{"compound": "HfSiO4", "space_group": "I41/amd", "method": "PBEsol", "a-axis length [angstrom]": 6.581, "unit-cell edge length c [angstrom]": 5.965, "D_calc [g/cm³]": 6.956, "mean nearest-neighbour distance [angstrom]": 1.711, "distance from silicon to the closest atom in its first coordination shell [angstrom]": 1.631, "longest Si–X distance (X = first-shell neighbor) [angstrom]": 1.631, "measured": "a = 6.572, c = 5.963 Å (hafnon (zircon type), synthetic), density 6.97 g/cm³ (zircon type (hafnon), synthetic)"}
{"compound": "SiGe", "space_group": "P-6m2", "method": "WC", "remark": "doubtful: the gap is so narrow that the bands may be inverted", "me* [m0]": 0.39}
{"compound": "zinc-blende BN", "system": "+1% equibiaxial strain in (001), other strain components zero", "method": "PBEsol+D3(BJ)", "calculated energy gap [eV]": 4.20, "measured": "unstrained BN (zincblende, F-43m): band gap 6.4 eV (300 K)"}
{"compound": "vanadium zirconium nitride (VZr₂N₃)", "space_group": "P-3m1", "method": "PBEsol", "remark": "doubtful", "density of states within about 0.2 eV of the Fermi energy [states/eV per atom]": 0.498, "shear modulus (VRH average) [GPa]": 157.5, "VRH Young's modulus [GPa]": 398.1, "C11 [GPa]": 466.4, "C12 [GPa]": 155.2, "C13 [GPa]": 209.9}
{"compound": "HfNiGe", "space_group": "F-43m", "method": "PET-OMat-S (machine-learned potential)", "remark": "doubtful", "orientation-averaged phonon thermal conductivity at 300 K [W/m-K]": 16.92, "average κL at 300 K (isotopically pure) [W/m-K]": 17.66}
{"compound": "NbTa2VC4", "space_group": "P4/mmm", "method": "PBEsol", "calculated energy gap [eV]": 0.00}
{"compound": "B4 ZnO", "system": "-2% strain applied along the [0001] axis", "method": "Tersoff (force field)", "volume per atom [Å3/atom]": 11.7, "measured": "unstrained ZnO (P63mc): volume 11.90 Å³/atom (293 K, diffraction)"}
{"compound": "GeSiC2", "space_group": "R3m", "system": "-1.2% biaxial strain in the (11-20) plane", "method": "AM05", "calculated energy gap [eV]": 0.17}